Computed values

crystal & space group & case & method & remark & E_f [eV per atom] & expt. \\
\hline
BaRh₂In₅ & Immm & - & DFT-LDA & doubtful: it includes the strain energy of another functional's geometry & -0.43 & - \\
SrCaAg₄Ge₂S₈ & P222 & - & DFT-LDA & - & -0.80 & - \\
Ti₄AlCNO & Imm2 & - & r2SCAN meta-GGA & - & -1.64 & - \\
NaSe & P6₃/mmc & - & r2SCAN meta-GGA & - & -0.99 & formation enthalpy = -193.9 kJ/mol, or -1.005 eV/atom (reaction calorimetry in liquid ammonia) \\
Ag₃PO₄ & R3c & - & DFT (PBEsol) & - & -1.09 & Ag3PO4 (P-43n): formation enthalpy = -1005 kJ/mol, or -1.302 eV/atom (298 K) \\
Ti2RuAl3 & P63/mmc & - & r2SCAN meta-GGA & - & -0.55 & - \\
PtCuAl₆ & Pmmm & - & HSE06 hybrid DFT & - & -0.33 & - \\
RhAgTe₄ & P2/m & - & r2SCAN meta-GGA & - & -0.24 & - \\
Cs₂CuBrCl₆ & I4/mmm & - & MACE-MPA-0 (machine-learned potential) & - & -1.16 & - \\
BeCdSn2As4 & I-4 & - & r2SCAN+rVV10 & doubtful: it includes the strain energy of another functional's geometry & -0.20 & - \\
ZrSn₃S₇Se & Pm & two-dimensional (2D) nanosheet, 1 layer & MACE-MPA-0+D3(BJ) (machine-learned potential) & - & -0.67 & - \\
Pt2Ni3Cu5 & P-6m2 & - & SevenNet-0 (machine-learned potential) & - & 0.00 & - \\